## As1 B4 N3 (space group P-6m2)
HSE06 results
calculated smallest direct gap: 0.436 eV

## Cu1 O2 Sn1 (space group Imma), (100) in-plane biaxial strain of -1%
PET-OMat-S (machine-learned potential) results
volume: 18.2 Å³ per atom

## ordered In$_{0.25}$Ga$_{0.25}$Al$_{0.5}$P (space group Cm)
PBE results
energy of formation: -0.46 eV per atom

## ordered MgSn$_{0.5}$Ge$_{0.5}$O$_2$ (space group Cm)
LDA results
volume: 12.1 Å³ per atom

## Ba1 Fe2 Hf1 O6 (space group P4/mmm)
r²SCAN+rVV10 results
net moment: 0.66 μB per atom

## Mo1 N2 V1 (space group P4/mmm)
WC results
remark: doubtful
density of states within about 0.2 eV of the Fermi level: 0.756 states/eV per atom

## As1 Ti1 (space group Fm-3m), (001) in-plane biaxial strain of -4.5%
PET-OMat-S (machine-learned potential) results
energy relative to the unstrained cell: 75.94 meV/atom
mean in-plane stress, positive in tension: -17.28 GPa

## SnGeSi2O8 (space group Pmmm), +2.25% shear strain between [100] and [001]
RPBE results
mean electron mass: 0.28 electron masses

## L10 PtPd (space group P4/mmm)
PET-OMAD-S (machine-learned potential) results
elastic constant C44: 71.60 GPa

## HfZr2WBr12 (space group R-3m)
PET-MAD-S 1.6 (machine-learned potential) results
remark: without LO-TO splitting
top optical phonon: 263 cm⁻¹

## Ca2HgSb (space group Fm-3m), +3% biaxial strain in the (111) plane, other dimensions held
LDA results
calculated band gap: 0.00 eV

## Co1 Ga1 Na2 O4 (space group C2/m), +2.4% [010] uniaxial strain, lateral dimensions fixed
HSE03 results
calculated band gap: 3.94 eV

## ordered InSe$_{0.75}$S$_{0.25}$ (space group R3m)
PET-OMat-S+D3(BJ) (machine-learned potential) results
elastic constant C44: 6.53 GPa
Poisson's ratio (Hill average): 0.286

## Ba2 Bi1 (space group I4/mmm)
PBE results
lattice constant a: 5.372 Å
lattice constant c: 19.31 Å
density: 5.763 g/cm³
mean distance to the nearest neighbour: 3.643 Å
shortest distance from Ba to its first shell of neighbours: 3.598 Å
longest distance from Ba to its first shell of neighbours: 4.673 Å

## S6 Ti2 Zr1 (space group P-3m1)
MACE-MPA-0+D3(BJ) (machine-learned potential) results
elastic constant C44: 8.58 GPa
Poisson's ratio (Hill average): 0.255

## β-GaAlO3 (space group C2/m), +1.2% biaxial strain in the (010) plane
PBE results
longest distance from Al to its first shell of neighbours: 1.830 Å
strain normal to the (010) plane: -0.608 %

## N4 O1 S1 Ti4 (space group Cm), under +3% shear between [100] and [010]
PBE results
mean distance to the nearest neighbour: 1.921 Å
shortest distance from N to its first shell of neighbours: 1.904 Å
longest distance from N to its first shell of neighbours: 1.941 Å

## Cd1 Te3 Zn2 (space group Cm), Cm ordered phase, 50% dissimilar pairs
Stillinger-Weber (force field) results
energy relative to the Cm order with 44% unlike pairs: -2.996 meV/atom

## MnNBr (space group P-6m2), on the lattice of ReNBr
HSE06 results
largest spin moment on one atom: 4.242 μB

## Ni1 P1 S3 (space group C2/m)
r2SCAN results
hole mass (harmonic mean over directions): 1.017 m_e
largest spin moment on one atom: 1.357 μB
observed: ordered moment 1.05 μB (for Ni, by neutron diffraction)

## ordered PbS$_{0.125}$Se$_{0.5}$Te$_{0.375}$ (space group Pm)
r²SCAN+rVV10 results
density: 8.010 g/cm³
mean distance to the nearest neighbour: 3.028 Å
lattice constant a: 8.950 Å
lattice constant b: 4.424 Å
lattice constant c: 12.50 Å
β of the conventional cell: 90.16 °

## Sr2NbZrO6 (space group P4/mmm)
LAK results
density of states within about 0.2 eV of the Fermi level: 0.228 states/eV per atom

## O4 Si1 Ti1 (space group P2), [001] axis strained uniaxially by -3%
rigid-ion Morse (force field) results
remark: without LO-TO splitting
top optical phonon: 1025 cm⁻¹

## Ga1 Ge1 H1 Sr1 (space group P3m1), (10-10) in-plane biaxial strain of +1%
PET-OMat-S+D3(BJ) (machine-learned potential) results
remark: without LO-TO splitting
top optical phonon: 1142 cm⁻¹

## GeInSbS4 (space group I-4m2)
optB88-vdW results
volume: 23.5 Å³ per atom

## Ba1 O2 S1 V1 (space group Pmm2), [010] axis strained uniaxially by +0.75%
PBEsol results
lattice constant a: 3.731 Å
lattice constant b: 4.526 Å
lattice constant c: 5.020 Å
density: 4.942 g/cm³
mean distance to the nearest neighbour: 2.128 Å
shortest distance from S to its first shell of neighbours: 2.352 Å

## Mn3Co2Ni7 (space group P2/m), -0.8% biaxial strain in the (001) plane
PBEsol results
longest distance from Mn to its first shell of neighbours: 2.510 Å
strain normal to the (001) plane: 0.535 %

## Li2 O6 Ta1 V1 (space group R-3)
PBE results
mean electron mass: 0.64 electron masses

## Se5S (space group C2)
HSE06 results
calculated band gap: 1.36 eV

## rock salt SnSe
PBEsol results
density: 6.256 g/cm³
mean distance to the nearest neighbour: 2.971 Å
lattice constant a: 5.943 Å
mean distance from the Sn site to its 6 nearest neighbours: 2.971 Å
observed: a = 6.02 Å (halite, 298 K); SnSe (orthorhombic distorted rock salt, Pnma): density 6.18 g/cm³ (300 K)

## Co1 Cr4 O8 Zn1 (space group F-43m)
LDA results
largest spin moment on one atom: 2.690 μB

## C2 Cd1 Fe1 O6 (space group R-3)
mBJ results
remark: doubtful
mean electron mass: 4.79 electron masses